1. CuHg3Te2I3 (P1): r2SCAN+rVV10 V/N 34.8 Å3/atom
2. monoclinic Li₆Nd₈Ti₁₆O₄₇ (Pm): r2SCAN meta-GGA V/N 11.7 Å3/atom
3. tetragonal Ca₆Tl₅F₂ (I4/mmm): r2SCAN+rVV10 V/N 24.8 Å3/atom
4. rhombohedral CsLiTeO₃ (R3m): BEEF-vdW V/N 25.1 Å3/atom
5. tetragonal ThPt₂B₂C (I4/mmm): r2SCAN meta-GGA V/N 13.3 Å3/atom
6. monoclinic Hg₂AuNbF₆ (Cm), without spin polarization: vdW-DF3-opt2 V/N 18.6 Å3/atom
7. NdAl2Ge2 (P-3m1): r2SCAN meta-GGA V/N 21.6 Å3/atom [measured: volume = 21.57 Å³/atom (diffraction)]
8. tetragonal CsInSi₂S₆ (I4/mcm): r2SCAN+rVV10 V/N 31.4 Å3/atom
9. NiAs-type PtSb (P6₃/mmc): GGA-PBEsol V/N 20.6 Å3/atom [measured: volume = 20.10 Å³/atom (diffraction)]
10. monoclinic LaH₂S₂Cl (P2₁/m): r2SCAN meta-GGA V/N 19.8 Å3/atom
11. Ca3PbN (Pm-3m): GGA-PBEsol V/N 23.0 Å3/atom
12. rhombohedral Nb₂CCl₂ (R-3m): r2SCAN+rVV10 V/N 16.8 Å3/atom
13. Pd3S (Cmcm): r2SCAN+rVV10 V/N 15.5 Å3/atom
14. trigonal lithium hexafluorosilicate (Li₂SiF₆) (P321): r2SCAN meta-GGA V/N 9.6 Å3/atom
15. CsCl-type YCd: r2SCAN meta-GGA V/N 26.1 Å3/atom [measured: volume = 25.72 Å³/atom (diffraction)]
16. trigonal PtZrSe₄ (P-3m1): r2SCAN+rVV10 V/N 24.2 Å3/atom
17. Cs3Cu3Sb2 (R-3m): r2SCAN+rVV10 V/N 33.7 Å3/atom
18. rhombohedral KAgTeO₃ (R3c): r2SCAN+rVV10 V/N 17.4 Å3/atom
19. tetragonal Na₂Au (I4/mmm): r2SCAN+rVV10 V/N 22.8 Å3/atom [measured: Na2Au (I4/mcm): volume = 25.31 Å³/atom (diffraction)]
20. tetragonal bromine pentafluoride (BrF₅) (I4): r2SCAN meta-GGA V/N 15.1 Å3/atom
21. orthorhombic KNaRhH₅ (Amm2): r2SCAN meta-GGA V/N 13.2 Å3/atom
22. rhombohedral Li₄ZnP₂ (R-3m): r2SCAN meta-GGA V/N 14.2 Å3/atom
23. tetragonal TiClF₃ (I4mm): rev-vdW-DF2 V/N 17.6 Å3/atom
24. tetragonal Tc₂RuSi₂ (I4/mmm): r2SCAN meta-GGA V/N 12.8 Å3/atom